DFT results

Cs2PbCl2At2 (I4/mmm), +2% uniaxial strain along [110] by LDA -> volume 41 Å³ per atom
Ga2TeSe (P-6m2) by optPBE-vdW -> volume 29 Å³ per atom
Ga7 Zn1 (Fm-3m, cubic) by LDA -> volume 17 Å³ per atom
Ga5Al2P3Sb4 (R3m), at 3 GPa by GAM -> volume 25 Å³ per atom
Ba4NiZn (P4/mmm) by HSE06 -> volume 41 Å³ per atom
YWN3 (R3c), at 5 GPa by PBEsol -> volume 12 Å³ per atom
TaWMoSi6 (Fmm2) by HSE06 -> volume 14 Å³ per atom
γ-H₄NBr (P4/nmm, tetragonal) by SCAN+rVV10 -> volume 11 Å³ per atom [measured: volume = 11.70 Å³/atom (diffraction)]
K2SnTaO6 (Fm-3m) by SevenNet-l3i5 (machine-learned potential) -> volume 14 Å³ per atom
Cd5 Hg1 Se4 Te2 (P3m1, trigonal) by SevenNet-0 (machine-learned potential) -> volume 32 Å³ per atom
Hf3 Pb8 Zr1 (Cm, monoclinic) by PBEsol -> volume 24 Å³ per atom
NbRu7 (Cmm2) by rMS-RPBEl -> volume 14 Å³ per atom
As1 Mn3 Te4 (I-42m, tetragonal) by PET-OMat-S (machine-learned potential) (remark: not the ground state) -> volume 32 Å³ per atom
indium(II) telluride (Cm, monoclinic) by MACE-MPA-0+D3(BJ) (machine-learned potential) -> volume 35 Å³ per atom [measured: InTe (Fm-3m): volume = 29.22 Å³/atom (diffraction)]
Cr1 Mo1 N1 (P4/nmm, tetragonal) by HSE12s -> volume 10 Å³ per atom
C2 Cs1 Cu1 (P4₂/mmc, tetragonal), -0.75% axial strain in the [110] direction by PBEsol -> volume 27 Å³ per atom
Ca1 O4 Sr3 (Cmmm, orthorhombic) by AM05 -> volume 16 Å³ per atom
YGa2AlN4 (Pm) by LDA -> volume 12 Å³ per atom
Cu1 Li5 O4 (C2/m, monoclinic), -0.5% biaxial strain parallel to (100) by r2SCAN -> volume 9 Å³ per atom
GaAl3N4 (P3m1), at 20 GPa by PBEsol -> volume 10 Å³ per atom
Ba1 Be1 Ca1 Sb2 (Cmc2₁, orthorhombic), under 1 GPa pressure by r2SCANh+SOC -> volume 29 Å³ per atom
Ta3 V1 (P4/mmm, tetragonal) by HSE06 -> volume 17 Å³ per atom
K3 Rb3 S1 Se3 Te2 (R3, rhombohedral) by PET-OMat-S (machine-learned potential) -> volume 41 Å³ per atom
Ti6InBi (Pm-3) by r2SCAN -> volume 18 Å³ per atom